First-principles data

| Crystal | Symmetry | System | Theory | Remark | Result | expt. |
|---|---|---|---|---|---|---|
| Hf1 O8 Si3 | Fmm2 | - | DFT (PBEsol) | - | a-axis lattice constant 5.462 angstrom; b 12.96 angstrom; c-axis lattice parameter 13.86 angstrom; volumetric mass density 2.646 g/cm³; mean distance to the closest neighbouring atom 1.642 angstrom; minimum first-shell distance around Si 1.613 angstrom | - |
| CuGaS2 | Amm2 | - | WC | - | volume 18.7 Å³ per atom | CuGaS2 (I-42d): volume 18.75 Å³/atom (diffraction) |
| Ag6SnSb (silver tin antimonide) | Pmm2 | +3% biaxial strain in (001), no Poisson relaxation | DFT (PBE) | - | density of electronic states g(E) within roughly 0.2 eV on either side of the Fermi level 0.272 states/eV per atom; average in-plane stress (σxx + σyy)/2 (tensile > 0) 4.202 GPa | - |
| C1 Ga2 S1 | P3m1 | - | DFT (PBEsol) | - | directionally averaged hole effective mass (harmonic mean) 0.343 m0; Hill shear modulus 56.30 GPa; Hill-averaged Young's modulus 139.8 GPa; single-crystal elastic constant C11 218.9 GPa; single-crystal elastic constant C12 63.17 GPa; single-crystal elastic constant C13 29.38 GPa | - |
| C4 Ge1 Si5 | I-4 | biaxially strained by +0.5% in the (001) plane | DFT (PBE) | - | a-axis lattice constant 7.308 angstrom; c-axis lattice parameter 4.610 angstrom; volumetric mass density 3.522 g/cm³; mean distance to the closest neighbouring atom 1.965 angstrom; minimum first-shell distance around Ge 2.273 angstrom; distance from germanium to the furthest atom in its first coordination sphere 2.273 angstrom | - |
| S1 Se7 W4 | P3m1 | biaxially strained by -2% in the (0001) plane | PBE+D3(BJ) | - | relative change in the (0001) interplanar spacing 0.786 % | - |
| C1 Ge1 Sn1 Ta1 | Pmm2 | - | DFT (PBE) | - | a-axis lattice constant 3.330 angstrom; b 3.751 angstrom; c-axis lattice parameter 6.416 angstrom; volumetric mass density 7.962 g/cm³; mean distance to the closest neighbouring atom 2.255 angstrom; minimum first-shell distance around Ta 2.078 angstrom | - |
| Ni4SiGe3 | Pm | +3% biaxial strain in the (100) plane | DFT (r2SCAN) | - | density of electronic states g(E) within roughly 0.2 eV on either side of the Fermi level 0.320 states/eV per atom | - |
| BaMnSe2 (barium manganese selenide) | R-3m | at p = 6 GPa | MACE-MPA-0 (machine-learned potential) | - | volume 25.1 Å³ per atom | - |
| MgSnO3 | R-3 | on the lattice of MgTiO3 | MACE-MPA-0 (machine-learned potential) | without LO-TO splitting | top zone-centre optical mode 693 cm⁻¹ | - |
| B2 Te5 | I4/m | - | rev-vdW-DF2 | - | electron band mass 0.35 m0 | - |
| GaAl3 | Cmmm | - | PET-OMat-S (machine-learned potential) | - | enthalpy of formation 0.03 eV/atom | - |